Computed values

* PdSr4O6 in R-3c, #167: r²SCAN lattice thermal conductivity along the most conductive direction at 300 K (BTE, r2SCAN) 4.45 W/(m·K)
* InCu4Gd in F-43m, #216: r²SCAN shear elastic modulus 55 GPa, E 141 GPa
* Na3AlF6 in P21/c, (001) surface: r²SCAN+rVV10 surface formation energy 0.7 J m⁻²
* Mg4TeSe2S in P-4m2, #115: r²SCAN+rVV10 a-axis lattice thermal conductivity at 300 K (r2SCAN, phonon BTE) 11.39 W/(m·K), κ_lat,b (300 K, BTE, r2SCAN) 11.39 W/(m·K), c-axis lattice thermal conductivity at 300 K from the Boltzmann transport equation with r2SCAN 6.16 W/(m·K), Λ at κ_cum/κL = 0.5 (r2SCAN phonon BTE, 300 K) 54.8 nm, direction-averaged phonon thermal conductivity of the isotopically pure crystal at 300 K from the Boltzmann transport equation with r2SCAN 10.17 W/(m·K), fractional four-phonon contribution to the inverse lifetime of heat-carrying phonons at 300 K from Boltzmann transport theory at the r2SCAN level 12.8 %
* anti-Ruddlesden-Popper Sr4P2O: HSE06 computed minimum vertical gap between the valence and conduction bands 1.98 eV
* MgTe in Fm-3m, #225: r²SCAN computed minimum vertical gap between the valence and conduction bands 2.85 eV; vs experimental value: MgTe (F-43m): band gap = 3.6 eV
* Fe2La5B6 in R-3m, #166, (0001)-oriented surface: r²SCAN+rVV10 work function 3.1 eV
* TcNb8 in I4/mmm, #139, (100)-oriented surface: r²SCAN work function 3.7 eV
* Ga3Zr2 in Fdd2, #43: r²SCAN+rVV10 computed E_gap 0.0 eV
* TaZrC2 in R-3m, #166: r²SCAN relative width of the superconducting gap distribution on the Fermi surface (r2SCAN functional) 31 %, clean-limit coherence length (r2SCAN) 168 nm, λL (clean limit, r2SCAN) 40 nm, twice the first moment of the Eliashberg function α²F(ω) in r2SCAN 1234 meV², r2SCAN logarithmically averaged phonon energy ħω_log 30.1 meV
* Pd2LaO4 in I4_1/a, #88, non-spin-polarized: r²SCAN computed E_gap 0.0 eV
* tsumoite (BiTe): r²SCAN+D4, with independent particles optical constant k of the film at 193 nm 1.05, n (film, λ = 193 nm) 1.21
* Gd3MgO in Pm-3m: HSE06 computed E_gap 0.0 eV
* Ga2GeTe in I-42d, #122: r²SCAN (remark: the doped crystal may be unstable) EPC constant λ at an n-type doping level of 0.1 electrons/atom (r2SCAN) 0.72, r2SCAN logarithmically averaged phonon energy ħω_log with 0.1 added electrons per atom 9.6 meV, anisotropic Tc at a doping of 0.1 electrons per atom (r2SCAN) 3.9 K, Tc at 0.1 e/atom electron doping (r2SCAN) 3.8 K
* Ag2MoO4 in Fd-3m: HSE06 computed minimum vertical gap between the valence and conduction bands 3.65 eV, density 6.03 g cm⁻³, energy above the convex hull of competing phases -33 meV atom⁻¹; vs experimental value: optical gap = 3.38 eV (the highest of five samples, the lowest being 3.30 eV, at an unstated temperature, by diffuse reflectance, on a powder), density = 6.18 g/cm³
* GaIn2Na in Pnma, #62, (001)-oriented surface: r²SCAN+rVV10 surface formation energy 0.6 J m⁻²